crystal; symmetry; case; measured; theory; remark; result
cubic RbK2P; Fm-3m; -; -; LDA; -; computed bandgap 0.75 eV
orthorhombic Ca2MgSe3; Immm; -; -; PBEsol; doubtful; me* 0.39 m_e
tetragonal VNi4S4; I-42m; -; -; PBEsol; -; formation energy per atom -0.58 eV per atom
monoclinic TiSnPtSe6; Cm; -; -; mBEEF; doubtful; hole effective mass (harmonic mean over directions) 0.538 m_e
BaZnS2O8; P-3; -; -; MACE-MPA-0 (machine-learned potential); -; "Hill shear modulus 25.68 GPa; VRH-averaged elastic modulus E 63.04 GPa; C11 77.51 GPa; C12 10.45 GPa; C13 25.03 GPa; C33 71.14 GPa"
Ta2HfSiC4; P3m1; -; -; PET-OMat-S (machine-learned potential); -; formation energy per atom -0.06 eV per atom
tetragonal YbSbO4; I41/amd; -; -; HSE06; -; "ρ 7.079 g/cm^3; average nearest-neighbor distance ⟨dNN⟩ 1.930 Å; a-axis lattice constant 7.099 Å; c-axis length 6.681 Å; average Sb-site bond length (4 nearest neighbors) 1.870 Å"
monoclinic Nb2PdS4; C2/m; -; -; PBEsol+DMFT; -; "largest paramagnetic-state d-shell local moment at long times 0.128 μB; maximum instantaneous local moment of a d shell 1.671 μB; quasiparticle mass renormalization 1.138"
hexagonal UCo6Ge6; P6/mmm; -; -; HSE06; -; computed bandgap 0.00 eV
tetragonal Ba3Mn2S6; I4/mmm; ferromagnetically ordered; -; HSE06; -; largest single-site spin moment (m_max) 4.021 μB
rutile SnO2; -; -; shear modulus = 101.7 GPa, Young's modulus = 236 GPa (298 K), C11 = 261.7 GPa (cassiterite (rutile structure), 298 K), C12 = 177.2 GPa (cassiterite (rutile structure), 298 K), C13 = 155.5 GPa (single crystal), C33 = 449.6 GPa (cassiterite (rutile structure), 298 K); rigid-ion Morse (force field); -; "Hill shear modulus 116.7 GPa; VRH-averaged elastic modulus E 296.1 GPa; C11 302.1 GPa; C12 188.0 GPa; C13 131.3 GPa; C33 421.5 GPa"
Mn2RuSn; F-43m; spins up-down-up-down; -; WC; -; magnetic moment 0.00 Bohr magnetons per atom
Mg2ScPd9; R-3m; -; -; SOGGA11; -; computed bandgap 0.00 eV
triclinic C10H6Cl2CuI4N2; P-1; -; -; LDA+U; -; magnetic moment 0.04 Bohr magnetons per atom
L12 TiCo3; Pm-3m; +0.8% uniaxial strain parallel to [111]; -; PBEsol+DMFT; -; computed bandgap 0.00 eV
rhombohedral Hf2Nb2WC5; R3m; -; -; MACE-MPA-0 (machine-learned potential); without LO-TO splitting; ω_max(Γ) 669 cm⁻¹
orthorhombic TiHf2TaSi4; Pmmm; -; -; r2SCAN+rVV10; -; density of states within about 0.2 eV of the Fermi energy 0.488 states/eV per atom
monoclinic CrSO4; C2/c; -; -; r2SCAN; -; formation energy per atom -1.66 eV per atom
MgAu2Ga; Fm-3m; +0.8% biaxial strain in the (001) plane; -; r2SCAN; -; "density of states within about 0.2 eV of the Fermi energy 0.267 states/eV per atom; average Fermi velocity 11.87 10⁵ m/s"
ZnO2; I41/amd; -; -; PET-OMAD-S (machine-learned potential); -; cell volume per atom 11.9 Å^3/atom
Sn4GeSi3; P3m1; at 1 GPa; -; PBEsol; -; density of states within about 0.2 eV of the Fermi energy 0.282 states/eV per atom
orthorhombic ordered MgSe0.125Te0.875; Pmm2; +1.5% uniaxial strain parallel to [010]; -; HSE06; -; cell volume per atom 32.9 Å^3/atom
rhombohedral Ti6CSb; R-3; -; -; r2SCAN+SOC; doubtful: it includes the strain energy of another functional's geometry; formation energy per atom -0.49 eV per atom
tetragonal Fe14CoPt; I4/mmm; -; -; SCAN+rVV10; -; computed bandgap 0.00 eV
PtNi6Cu; P4/mmm; -; -; r2SCAN; -; cell volume per atom 11.3 Å^3/atom
AlSe; -; 2D sheet, +2% in-plane biaxial strain; -; MACE-MPA-0 (machine-learned potential); without LO-TO splitting; ω_max(Γ) 412 cm⁻¹
triclinic C11H15CuCl2N2O2; P1; pressure: 1 GPa; -; LDA; doubtful; me* 5.24 m_e
orthorhombic MnCoGe; -; -; -; PBEsol; -; longest Co bond length in the first coordination shell 2.334 Å
cubic Sn3InN; Pm-3m; -; -; LDA; doubtful: it includes the strain energy of another functional's geometry; formation energy per atom 0.31 eV per atom
C8H8O2Te2; P-1; -; -; HSE06+D3; -; "ρ 2.624 g/cm^3; average nearest-neighbor distance ⟨dNN⟩ 1.240 Å; a-axis lattice constant 4.084 Å; lattice parameter b 5.926 Å; c-axis length 10.49 Å; average Te-site bond length (2 nearest neighbors) 2.093 Å"
hexagonal HgScAu; P-62m; -; -; r2SCAN; -; "density of states within about 0.4 eV of the Fermi energy 0.642 states/eV per atom; Hill shear modulus 29.50 GPa; VRH-averaged elastic modulus E 80.68 GPa; C11 164.2 GPa; C12 103.3 GPa; C13 83.88 GPa"
orthorhombic Li2FeAlO4; Pmn21; -; -; PBEsol; -; largest single-site spin moment (m_max) 3.887 μB